First-principles data

Calculations on Hf4CoNi3Ge4 (I-42m) (+1% biaxial strain in the (001) plane) with PET-OMat-S (machine-learned potential) yield a volume per atom of 15.8 Å3/atom.
Calculations on monoclinic MgSrO4 (C2/m) (under 12 GPa) with DFT (PBEsol) yield a volume per atom of 10.7 Å3/atom.
With HSE06+D3, we obtain for trigonal TiP2O6F2 (P-3) (under 1 GPa) a volume per atom of 12.6 Å3/atom.
With DFT (PBEsol), we obtain for Ta3W2Mo3 (Pmmm) a volume per atom of 16.2 Å3/atom.
Calculations on orthorhombic La2NiSb (Pnma) (under uniaxial strain of +2% in the [001] direction) with HSE06 hybrid DFT yield a volume per atom of 27.9 Å3/atom.
With MACE-MPA-0 (machine-learned potential), we obtain for rhombohedral CdZn6Te7 (R3m) a volume per atom of 30.8 Å3/atom.
With PET-OMat-S (machine-learned potential), we obtain for trigonal CaK2Se2 (P-3m1) (+1.6% biaxial strain parallel to (10-10)) a volume per atom of 33.1 Å3/atom.
Calculations on rhombohedral In2Al5As6P (R3m) with r2SCAN meta-GGA yield a volume per atom of 24.0 Å3/atom.
Calculations on cinnabar-type mercury selenide (P3221) with r2SCAN+D3(BJ) yield a volume per atom of 26.4 Å3/atom. In experiments on HgSe (F-43m), the volume is 27.98 Å³/atom (diffraction).
With rVV10, we obtain for monoclinic C2As2O6S2 (C2/c) (under 6 GPa) a volume per atom of 13.2 Å3/atom.
With DFT (PBEsol), we obtain for tetragonal Ta2MnNi (P4/mmm) a volume per atom of 14.0 Å3/atom.
Calculations on orthorhombic TiPt3Au2 (Cmmm) with HSE06 hybrid DFT yield a volume per atom of 15.8 Å3/atom.
With DFT (PBEsol), we obtain for rhombohedral Ca4RuO6 (R-3c) a volume per atom of 12.5 Å3/atom.
Calculations on tetragonal LuZr4TiGe4 (P4/m) with SevenNet-l3i5 (machine-learned potential) yield a volume per atom of 19.7 Å3/atom.
Calculations on Co2Ga2Ge (P-3m1) with SG4 yield a volume per atom of 13.2 Å3/atom.
Calculations on Y2Ni4AlGe3 (P-4m2) (+1.5% uniaxial strain along [100]) with r2SCAN meta-GGA yield a volume per atom of 15.8 Å3/atom.